Relaxed structures from a DFT study of InP (F-43m) with Y on 6.25% of the In sites (1.2×10²¹ cm⁻³); periodic array of neutral dopants, at the undoped r2SCAN+rVV10 lattice

They can include metastable forms, forms that only their symmetry keeps from distorting, and reference structures, such as a clean host or a free molecule. Many lattices were held, and may come from another functional.

A doped cell (In15YP16), relaxed in r2SCAN on the undoped crystal's lattice:
{"group": "I-43m", "cell": {"a": 11.771}, "sites": [["In", "6b", 0, 0, 0.5], ["In", "24g", 0.0007, 0.2522, 0.2522], ["P", "8c", 0.1311, 0.1311, 0.1311], ["P", "24g", 0.1238, 0.1238, 0.6257], ["Y", "2a", 0, 0, 0]]}
